{"compound": "tetragonal HfRh6Ga", "space_group": "P4/mmm, no. 123", "method": "PET-OMat-S (machine-learned potential)", "volume [Å³/atom]": 14.8}
{"compound": "orthorhombic Cu2HgGeS4", "space_group": "Ama2, no. 40", "method": "MGGAC", "density of states within about 0.4 eV of the Fermi level [states/eV per atom]": 0.332}
{"compound": "orthorhombic Cu2CdGeS2Te2", "space_group": "Fmm2, no. 42", "method": "r2SCAN", "calculated band gap [eV]": 0.23}
{"compound": "tetragonal Mo2Fe3Al", "space_group": "P4/mmm, no. 123", "method": "PBEsol", "volume [Å³/atom]": 12.5}
{"compound": "Al4SiC4", "space_group": "P63mc", "system": "+1% uniaxial strain along [0001]", "experimental value": "unstrained Al4SiC4 (hexagonal wurtzite-type Al4SiC4, P63mc): band gap 2.5 eV (phase modulated spectroscopic ellipsometry)", "method": "MVS", "calculated band gap [eV]": 1.59}
{"compound": "rhombohedral InAlTe2", "space_group": "R-3m, no. 166", "method": "HSE06", "remark": "doubtful: it includes the strain energy of another functional's geometry", "energy of formation [eV/atom]": -0.36}
{"compound": "tetragonal TlInTe2", "space_group": "I4/mcm", "method": "LDA", "shear modulus (Hill average) [GPa]": 17.77, "Young's modulus (Hill average) [GPa]": 45.02, "elastic constant C11 [GPa]": 48.21, "elastic constant C12 [GPa]": 21.60, "elastic constant C13 [GPa]": 20.95, "elastic constant C33 [GPa]": 68.89}
{"compound": "rhombohedral Rb2FeSe2O6", "space_group": "R-3m, no. 166", "method": "PBEsol+DMFT", "largest lasting moment of a d shell in the paramagnet [μB]": 3.865, "largest instantaneous moment of a d shell [μB]": 3.885}
{"compound": "monoclinic HgZn2Te3", "space_group": "Cc, no. 9", "method": "PET-OMat-S (machine-learned potential)", "energy of formation [eV/atom]": -0.36}
{"compound": "AuSn", "space_group": "R-3m", "method": "PBEsol", "bulk modulus [GPa]": 71}
{"compound": "Ge2SnSiO8", "space_group": "Pmmm", "method": "evGW0@PBEsol", "calculated smallest direct gap [eV]": 4.099}
{"compound": "monoclinic La5Ge4", "space_group": "C2/m, no. 12", "method": "r2SCAN", "density of states within about 0.2 eV of the Fermi level [states/eV per atom]": 0.615}
{"compound": "tetragonal Sr2Ca2Sb2Te", "space_group": "I4/mmm, no. 139", "method": "PBEsol", "volume [Å³/atom]": 37.6}
{"compound": "triclinic Ag3AuCd2O8", "space_group": "P-1, no. 2", "system": "biaxial ε∥ = -2.4%, (010) plane", "method": "r2SCAN", "longest distance from Ag to its first shell of neighbours [Å]": 2.014, "strain normal to the (010) plane [%]": 2.552}
{"compound": "Au3CoSn3", "space_group": "R-3", "method": "r2SCAN", "density [g/cm³]": 11.73, "mean distance to the nearest neighbour [Å]": 2.679, "lattice constant a [Å]": 7.700, "lattice constant c [Å]": 16.63, "mean distance from the Co site to its 9 nearest neighbours [Å]": 2.851}
{"compound": "Al2PAs", "space_group": "Pmn21", "system": "-1.2% uniaxial strain along [010]", "method": "GFN1-xTB (tight binding)", "volume [Å³/atom]": 21.3}
{"compound": "trigonal MoCr3Al2C2", "space_group": "P3m1, no. 156", "method": "r2SCAN+rVV10", "volume [Å³/atom]": 11.4}
{"compound": "tetragonal Y2MnPt3Si4", "space_group": "P-4m2, no. 115", "method": "PBEsol", "remark": "without LO-TO splitting", "top optical phonon [cm-1]": 402}
{"compound": "LaNiGa5", "space_group": "P4/mmm", "method": "r2SCAN", "lowest optical phonon at the zone centre (negative if imaginary) [cm⁻¹]": 12.74}
{"compound": "R-Nb2O5", "space_group": "C2/m, no. 12", "system": "biaxial ε∥ = -2%, (010) plane", "experimental value": "Nb2O5 (α): electron mass 4 m_e (oxygen-deficient, n-type, Seebeck effect)", "method": "HSE06", "mean electron mass [m_e]": 0.57}
{"compound": "cubic Re7Fe", "space_group": "Fm-3m, no. 225", "system": "same cell size and shape as Mn7Fe", "method": "PBEsol", "mean distance to the nearest neighbour [Å]": 2.441, "mean distance from the Re site to its 12 nearest neighbours [Å]": 2.441}
{"compound": "monoclinic Ba3Hg4Ge2", "space_group": "C2/m, no. 12", "method": "PET-MAD-S 1.6 (machine-learned potential)", "volume [Å³/atom]": 31.3}
{"compound": "Cs2SnCl6", "space_group": "I4/mmm", "system": "started as P4/mnc", "method": "r2SCAN", "energy of formation [eV/atom]": -1.78}
{"compound": "rhombohedral CaYB2S6", "space_group": "R-3, no. 148", "method": "WC", "remark": "doubtful: the average over energy may be far from the value at the Fermi level itself, and can even change the other way", "density of states within about 0.2 eV of the Fermi level [states/eV per atom]": 0.698}